Q: What does r2SCAN+D3(BJ) give for trigonal WTaS$_{2}$Se$_{2}$ (space group P3m1, #156) (+3% (0001) biaxial strain) (remark: without LO-TO splitting)?
A: The highest phonon wavenumber at q = 0 (without LO–TO splitting) is 394 cm-1.

Task: estimate the DFT-LDA result for triclinic ordered InAl$_{0.5}$Ga$_{0.5}$BAs$_{3}$ (space group P1, #1).
Answer: calculated lowest direct bandgap 0.442 eV

Task: estimate the r2SCAN meta-GGA result for tetragonal Cu$_{2}$IrFe (space group P4mm, #99) (remark: not the ground state).
Answer: magnetic moment per atom 0.80 μB/atom

Task: estimate the r2SCAN+D3(BJ) result for 1T-TaSe2 (space group P-3m1) (-1% uniaxial strain along [1-100]) (remark: without LO-TO splitting).
Answer: highest phonon wavenumber at q = 0 (without LO–TO splitting) 271 cm-1

Q: What does TPSS give for tetragonal ZnGeN$_{2}$ (space group I-42d, #122)?
A: The calculated lowest direct bandgap is 1.575 eV.
In the lab, ZnGeN2 (Pna21) shows a band gap of 3.3 eV (approximate value).

Task: estimate the HSE06 hybrid DFT result for epsilon-Fe (remark: without LO-TO splitting).
Answer: highest phonon wavenumber at q = 0 (without LO–TO splitting) 343 cm-1

Q: What does r2SCAN meta-GGA give for delta-WN (under biaxial strain of +2% in the (10-10) plane, other dimensions fixed) (remark: without LO-TO splitting)?
A: The highest phonon wavenumber at q = 0 (without LO–TO splitting) is 433 cm-1.

Task: estimate the r2SCAN meta-GGA result for tetragonal PdBaGe$_{3}$ (space group I4mm, #107) (uniaxial strain ε = -1% along [110]).
Answer: density of states within about 0.2 eV of the Fermi energy 0.382 states/eV per atom, strain energy per atom 0.652 meV per atom and uniaxial tensile stress (negative in compression) -0.916 GPa

Task: estimate the HSE06 hybrid DFT result for rhombohedral BiZn$_{2}$S (space group R-3m, #166).
Answer: calculated band gap 0.00 eV

Q: What does r2SCAN meta-GGA give for orthorhombic ZnAg$_{4}$ (space group Immm, #71)?
A: The density of states within about 0.2 eV of the Fermi energy is 0.279 states/eV per atom.

Task: estimate the HSE06 hybrid DFT result for tetragonal ordered ZnS$_{0.4}$Se$_{0.6}$ (space group I-4m2, #119).
Answer: calculated lowest direct bandgap 2.721 eV
When ZnS0.4Se0.6 (alloy, F-43m) is measured, the band gap is 2.83 eV (film, optical transmittance).

Q: What does r2SCAN+D3(BJ)-ATM give for hexagonal V$_{3}$Ta$_{2}$N$_{5}$ (space group P-6m2, #187)?
A: The density of states within about 0.2 eV of the Fermi energy is 0.074 states/eV per atom.

Q: What does DFT (PBEsol) give for tetragonal InSb (space group I4/m, #87) (cell parameters taken from InBi) (remark: doubtful)?
A: The density of states within about 0.2 eV of the Fermi energy is 0.504 states/eV per atom.

Task: estimate the mBEEF result for Ti6CoSe2 (space group P-62m).
Answer: density of states within about 0.2 eV of the Fermi energy 0.646 states/eV per atom

Q: What does SOGGA give for orthorhombic ordered In$_{0.25}$Ga$_{0.5}$Al$_{0.25}$As (space group Pmm2, #25) (+1.6% (100) biaxial strain)?
A: The strain energy per atom is 5.080 meV per atom and the direction-averaged in-plane stress σ$_{ip}$ (positive for tension) is 2.173 GPa.

Q: What does HISS give for tetragonal CdFr$_{2}$H$_{4}$ (space group I4/mmm, #139)?
A: The wavenumber of the lowest-lying optical phonon at the Brillouin zone centre (negative if imaginary) is -200.6 cm-1.